chalcopyrite Ga2AsP in I-42d
functional: DFT (r2SCAN)
me* (∥ ab): 0.18 m₀
electron effective mass me* along the c direction: 0.17 m₀

Hf2Be2Tl in No. 65
functional: DFT (r2SCAN)
N(EF): 0.42 per eV per atom

Mg3Zr12Zn in P4/mmm
functional: DFT (r2SCAN)
Vzz at the Zn nucleus: -0.48 ×10²¹ V/m²
Zn quadrupolar asymmetry parameter ηQ: 0.00
magnitude of the Zn quadrupole coupling constant: 1.41 MHz
highest Zn NQR frequency: 0.423 MHz

La7Bi2SbN2 in No. 139
functional: r2SCAN+rVV10
absorption cross section per unit volume of a small sphere in water from 400 to 700 nm: 14 μm²/μm³
absorption cross section per unit volume of a small sphere in water from 700 to 1350 nm: 13 μm²/μm³

K2Y2PaSe6 in C2/m
functional: r2SCAN+rVV10
energy separation to the next valence band of the same spin: 1.82 eV
E_VBM − E_VBM(opposite spin): 1.73 eV

Nb5Mo5Si6 in No. 8
functional: DFT (r2SCAN)
plasma frequency ωp: 2.48 eV
root mean square (RMS) electron velocity on the Fermi surface: 2.49 ×10⁵ m/s
product of electrical resistivity ρ and carrier mean free path λ: 21.9 ×10⁻¹⁶ Ω m²
min. plasma freq.: 2.26 eV
max. plasma freq.: 2.86 eV
ρ0λ along the best axis: 17.0 ×10⁻¹⁶ Ω m²

Sr2Pd4PtGe3 in No. 115
functional: DFT (r2SCAN)
N(EF): 0.57 per eV per atom

Sr2AgBiS4 in P2/m
functional: r2SCAN+rVV10
pressure derivative of the band gap: 0.0 meV/GPa
calculated derivative of the band gap with respect to ln V: 0.00 eV
calculated volume deformation potential of the minimum direct band gap: 0.00 eV
K: 61.9 GPa

BaIn2As2 in No. 10
functional: r2SCAN+rVV10
B/G: 1.57
longitudinal sound velocity: 3.85 km/s
speed of sound (transverse waves): 2.26 km/s
average sound speed v_avg: 2.50 km/s
Debye characteristic temperature: 241 K
glass limit of κ_lat: 0.49 W/m-K

Ru4InSb12 in No. 204
functional: DFT (r2SCAN)
interband part of Im ε(ω) at a photon energy of 3 eV: 34
interband part of Im ε(ω) at a photon energy of 5 eV: 10

YbIrSn in No. 189
functional: DFT (r2SCAN)
Re εr at 633 nm wavelength: -0.96
imaginary part of the relative permittivity at 633 nm: 18

Y2BeAlBO7 in No. 4
functional: DFT (r2SCAN)
average volume per atom: 10.5 Å3/atom

La6Sb3TeSe2 in C2/m
functional: r2SCAN+rVV10
PDOS(EF) of selenium 4p orbitals per eV per atom of Se: 0.050

La6CuTe5 in C2/m
functional: r2SCAN+rVV10
bulk modulus B: 57 GPa

Fe2Pt2Cu in No. 12
functional: DFT (r2SCAN)
average volume per atom: 13.6 Å3/atom

Ba2Au7Bi in P-4m2
functional: DFT (r2SCAN)
average QTAIM atomic volume of Ba: 26.1 Å³
average QTAIM atomic volume of Au: 24.8 Å³
average QTAIM atomic volume of Bi: 26.9 Å³

Nb10Ge6C in No. 162
functional: DFT (r2SCAN)
bulk modulus B: 197 GPa

ZrPtZn in No. 63
functional: DFT (r2SCAN)
reflectance at 450 nm: 45 %
reflectance at 550 nm: 49 %
reflectance at 633 nm: 54 %
reflectance at 650 nm: 54 %

C28H24N8O10Zn in No. 2
functional: r2SCAN+rVV10 shifted to the HSE06 gap
refractive index at 589 nm at 52° to the c axis: 1.54
n (λ = 589 nm, E at 38° to a): 1.96
index of refraction at 589 nm along a principal axis tilted 27° from b: 2.26

Li2CuO2 (lithium cuprate) in No. 12
functional: r2SCAN+U
magnetic moment: 0.00 Bohr magnetons per atom
measured: Li2CuO2 (Immm): saturation moment per atom 0.198 μB (single crystal, in a saturating field, 1.45 K, pulsed-field magnetization to 60 T)

La3Rh2PtSn3 in No. 189
functional: DFT (r2SCAN)
La 5d orbital occupancy per atom: 2.2
lanthanum 5d band centre (filled states only, Fermi level at zero): -2.35 eV
La 4f orbital occupancy per atom: 0.2
lanthanum 4f band centre (filled states only, Fermi level at zero): -1.61 eV
Rh 4d orbital occupancy per atom: 8.4
rhodium 4d band centre (filled states only, Fermi level at zero): -2.10 eV

HfTiBi4 in I422
functional: r2SCAN+rVV10
interband part of Im ε(ω) at a photon energy of 3 eV: 25
interband part of Im ε(ω) at a photon energy of 5 eV: 9.5

Ca3MgTe4 in No. 123
functional: r2SCAN+rVV10
Te 5s orbital occupancy per atom: 1.8
DOS-weighted average of E − E_VBM over occupied Te 5s states: -10.23 eV
Te 5p orbital occupancy per atom: 5.4
DOS-weighted average of E − E_VBM over occupied Te 5p states: -1.78 eV

Sr2MnFeO6 in No. 225
functional: r2SCAN+U
heat of formation: -2.37 eV/atom

ErCuAl in No. 189
functional: DFT (r2SCAN)
heat of formation: -0.52 eV/atom

LiBa3TcO6 in C2/c
functional: DFT (r2SCAN)
hole eff. mass (19° from bc-plane normal): 2.0 m₀
m*h,b: 5.6 m₀
mh at 19° to [001]: 6.0 m₀

ScHf3N4 in Pm-3m
functional: DFT (r2SCAN)
Bader partial charge averaged over Sc sites: 1.75 e
Bader partial charge averaged over Hf sites: 2.08 e
Bader partial charge averaged over N sites: -2.00 e

Cr2Ni9Sn in No. 123
functional: DFT (r2SCAN)
Re εr at 633 nm wavelength: -12
imaginary part of the relative permittivity at 633 nm: 29

Hg2In2Cl3 in No. 2
functional: r2SCAN+rVV10
average volume per atom: 28.5 Å3/atom

TbZrSb in No. 139
functional: r2SCAN+rVV10
minimum Zr–Zr interatomic distance: 3.01 Å
closest Zr–Sb contact distance: 3.06 Å
closest Tb–Sb contact distance: 3.10 Å

Fe2WAl in No. 225
functional: r2SCAN + spin-orbit coupling
magnetic anisotropy constant K: -4.33 MJ/m³
MCA energy: -0.69 meV per magnetic atom

VPd6Ag3 in No. 11
functional: DFT (r2SCAN)
closest V–Pd contact distance: 2.57 Å
minimum Pd–Pd interatomic distance: 2.68 Å
closest Pd–Ag contact distance: 2.77 Å